Calculated properties

crystal	space group	case	experiment	theory	remark	result
chalcopyrite CdGeP2	I-42d	-	a = 5.741, c = 10.775 Å, density 4.48 g/cm³ (chalcopyrite)	DFT (PBEsol)	-	unit-cell parameter a 5.718 angstrom; c lattice constant 10.84 angstrom; calculated density 4.627 g/cc; mean nearest-neighbour (NN) spacing 2.387 angstrom
cubic perovskite AgTaO3	-	-	-	DFT (PBEsol)	-	hole effective mass (harmonic mean over directions) 1.598 mₑ
scacchite (MnCl2)	-	-	-	PBE+U	not the ground state	highest spin moment of any atom 4.671 μ_B
CrTiNbN3	#156	-	-	WC	-	net spin moment 0.4 Bohr magnetons per atom
BaSr2Nb3O9	#123	(110) in-plane biaxial strain of +2.4%, no out-of-plane cell relaxation	-	r2SCAN meta-GGA	-	electronic DOS in a window of about ±0.4 eV centered on the Fermi energy 0.260 states/eV per atom; mean biaxial stress (tension positive) 9.152 GPa
Cu2GaAlTe4	#82	-	-	WC	doubtful: it includes the strain energy of another functional's geometry	formation enthalpy -0.3 eV per atom
HfVTi2O8	#65	-	-	DFT (PBEsol)	-	net spin moment 0.1 Bohr magnetons per atom
PbY2ZrO6	#121	using the PbSc2ZrO6 cell parameters	-	DFT (PBEsol)	-	mean nearest-neighbour (NN) spacing 2.102 angstrom; mean distance d_avg of the 6 nearest atoms from the Y site 2.096 angstrom
PtNi3	#166	ferromagnetic order	-	r2SCAN meta-GGA	doubtful: it includes the strain energy of another functional's geometry	formation enthalpy 0.0 eV per atom
AlB2-type MgB2	P6/mmm	-	bulk modulus 151 GPa	DFT (PBEsol)	-	bulk modulus B0 153 GPa
NaCl-type SrTe	-	-	bulk modulus 40 GPa	r2SCAN meta-GGA	-	bulk modulus B0 35 GPa
WO2Cl	#123	-	-	r2SCAN meta-GGA	-	electronic DOS in a window of about ±0.2 eV centered on the Fermi energy 0.326 states/eV per atom; Fermi-surface average of vF 6.419 10⁵ m/s